Computed values

VO (I4/mmm), at 4 GPa by PBE → lattice constant a 3.001 Å, lattice constant c 4.232 Å, density 5.833 g/cm³, mean distance to the nearest neighbour 2.116 Å, shortest distance from O to its first shell of neighbours 2.116 Å, longest distance from O to its first shell of neighbours 2.122 Å [expt.: VO (Fm-3m) at ambient pressure: density = 5.76 g/cm³ (288 to 298 K)]
YSc$_{2}$AlN$_{4}$ (I-4m2), biaxially strained by +0.75% in the (001) plane by PBEsol → lattice constant a 4.578 Å, lattice constant c 8.866 Å, density 4.680 g/cm³, mean distance to the nearest neighbour 2.172 Å, shortest distance from Sc to its first shell of neighbours 2.145 Å, longest distance from Sc to its first shell of neighbours 2.313 Å
Fe$_{6}$PtAu (P4/mmm) by PBEsol → lattice constant a 3.698 Å, lattice constant c 7.377 Å, density 11.97 g/cm³, mean distance to the nearest neighbour 2.599 Å
Mg6LuSc (P-6m2) by PBEsol → lattice constant a 6.456 Å, lattice constant c 5.087 Å, density 3.308 g/cm³, mean distance to the nearest neighbour 3.151 Å, shortest distance from Mg to its first shell of neighbours 3.149 Å, longest distance from Mg to its first shell of neighbours 3.260 Å
copper cobalt tin selenide (C2), biaxially strained by +3% in the (001) plane by PBE → lattice constant a 8.298 Å, lattice constant b 11.76 Å, lattice constant c 5.702 Å, density 5.368 g/cm³, mean distance to the nearest neighbour 2.454 Å, shortest distance from Sn to its first shell of neighbours 2.650 Å [expt.: unstrained Cu2CoSnSe4 (tetragonal, I-42m): density = 5.6699 g/cm³ (calculated from X-ray cell)]
ordered WSe$_{0.75}$Te$_{1.25}$ (P3m1), biaxially strained by +0.8% in the (0001) plane by rev-vdW-DF2 → lattice constant a 3.474 Å, lattice constant c 27.32 Å, density 9.364 g/cm³, mean distance to the nearest neighbour 2.652 Å, shortest distance from W to its first shell of neighbours 2.573 Å, longest distance from W to its first shell of neighbours 2.736 Å
TaReS$_{2}$Te$_{2}$ (P3m1), biaxially strained by +1.5% in the (0001) plane by PBE+D3(BJ) → lattice constant a 3.445 Å, lattice constant c 12.44 Å, density 8.918 g/cm³, mean distance to the nearest neighbour 2.540 Å, shortest distance from Ta to its first shell of neighbours 2.473 Å, longest distance from Ta to its first shell of neighbours 2.777 Å
demicheleite-(Br) (bismuth thiobromide), biaxially strained by -3% in the (100) plane by PBE+D3(BJ) → lattice constant a 8.359 Å, lattice constant b 3.933 Å, lattice constant c 9.438 Å, density 6.871 g/cm³, mean distance to the nearest neighbour 2.766 Å, shortest distance from S to its first shell of neighbours 2.640 Å [expt.: BiSBr (Pnma): a = 8.155, b = 4.064, c = 9.86 Å (powder X-ray diffraction, on the paper's own axes); unstrained BiSBr (Pnma): density = 6.83 g/cm³ (298 K, X-ray)]
Mg3ZnO4 (P4/mmm) by PBE → lattice constant a 3.022 Å, lattice constant c 8.537 Å, density 4.308 g/cm³, mean distance to the nearest neighbour 2.124 Å
ordered W$_{0.5}$Mo$_{0.5}$S$_{2}$, free-standing 2D crystal, uniaxially strained in-plane by +3%, normal to a shortest lattice vector by PBEsol → lattice constant a 3.125 Å, lattice constant b 5.609 Å, mean distance to the nearest neighbour 2.395 Å, height between the outermost atoms 3.099 Å, shortest distance from S to its first shell of neighbours 2.393 Å, longest distance from S to its first shell of neighbours 2.425 Å
Nb$_{4}$CN$_{3}$ (Pmm2) by PBE → lattice constant a 2.986 Å, lattice constant b 5.739 Å, lattice constant c 5.162 Å, density 7.988 g/cm³, mean distance to the nearest neighbour 2.232 Å, shortest distance from Nb to its first shell of neighbours 2.226 Å
Ca$_{2}$CrNiO$_{5}$ (Ima2) by PBE+U → lattice constant a 14.98 Å, lattice constant b 5.654 Å, lattice constant c 5.433 Å
Pb$_{2}$ZrNbO$_{6}$ (P4/mmm) by PBEsol → lattice constant a 4.086 Å, lattice constant c 8.165 Å, density 8.461 g/cm³, mean distance to the nearest neighbour 2.194 Å, shortest distance from O to its first shell of neighbours 1.985 Å, longest distance from O to its first shell of neighbours 2.097 Å
chalcopyrite copper thiogallate (I-42d) by PBEsol → lattice constant a 5.283 Å, lattice constant c 10.48 Å, density 4.482 g/cm³, mean distance to the nearest neighbour 2.276 Å [expt.: a = 5.36 Å (298 K), density = 4.37 g/cm³ (gallite, chalcopyrite type, from X-ray cell)]
GaVO4 (Cmmm), at 10 GPa by PBEsol → lattice constant a 6.208 Å, lattice constant b 6.423 Å, lattice constant c 2.830 Å, density 5.436 g/cm³, mean distance to the nearest neighbour 1.852 Å, shortest distance from O to its first shell of neighbours 1.825 Å
ZrPd$_{2}$NiGe$_{4}$ (Pm) by PBEsol (remark: doubtful) → lattice constant a 5.479 Å